First-principles data

Ag2AlGaSSe3 (space group P1) by r²SCAN => lattice constant a 5.880 angstrom, length of lattice vector b 5.995 angstrom, unit-cell edge length c 6.820 angstrom, density 5.081 g/cm^3, ⟨d_NN⟩ 2.386 angstrom
tin mercury sulfide (SnHg3S4) (space group P-43m) by GGA-PBEsol (remark: doubtful: the gap is so narrow that the bands may be inverted) => electron effective mass m* 0.28 m₀
sodium lithium cobalt hydride (Na2LiCoH6) (space group Fm-3m) by r²SCAN => ν_VRH 0.168, longitudinal sound velocity v_l (polycrystalline) 6.496 km s⁻¹, aggregate shear-wave velocity V_S 4.103 km s⁻¹, Debye temperature derived from elastic moduli 656.4 K
barium aluminum niobate (space group Fm-3m), +2% biaxial strain in (111), no Poisson relaxation by DD-r2SCANH => calculated lowest direct bandgap 5.121 eV
CdTaNi2 intermetallic (space group P4/mmm) by GGA-PBEsol => K_0 150 GPa
TiSe2 (space group P63mc), -1.6% biaxial strain in the (0001) plane by DFT-LDA => electronic DOS in a window of about ±0.2 eV centered on the Fermi energy 0.340 states/eV per atom
La2O3 (space group P-3m1), on the lattice of Pu2O3 by r²SCAN => c33 179.4 GPa, c44 94.84 GPa, ν_VRH 0.347, longitudinal sound velocity v_l (polycrystalline) 6.036 km s⁻¹, aggregate shear-wave velocity V_S 2.918 km s⁻¹, Debye temperature derived from elastic moduli 399.0 K; vs experiment: unstrained La2O3 (P-3m1): Debye temperature 433 K
In3GaPAs3 (space group Cm), +2% biaxial strain in (001), no Poisson relaxation by GGA-PBEsol => total energy per atom referenced to zero strain 8.115 meV atom⁻¹, mean in-plane normal stress in the tension-positive convention 2.584 GPa
chalcopyrite zinc silicon phosphide (space group I-42d) by HSE => calculated lowest direct bandgap 2.003 eV, directionally averaged hole effective mass (harmonic mean) 0.303 m₀; vs experiment: smallest direct gap 2.98 eV (chalcopyrite, A transition, pseudodirect material), hole mass 0.4 m_e
RhSn2 intermetallic (space group Cmce), (010)-plane biaxial strain: +1% by HSE12 => atomic volume 20.3 Å³/atom; vs experiment: unstrained RhSn2 (I4/mcm): volume 19.37 Å³/atom (diffraction)
RuPt4Zn intermetallic (space group P4/mmm) by r²SCAN => electronic DOS in a window of about ±0.2 eV centered on the Fermi energy 0.778 states/eV per atom
Ge2Ga2S5 (space group P-3m1) by HSE12s => electronic DOS in a window of about ±0.2 eV centered on the Fermi energy 0.060 states/eV per atom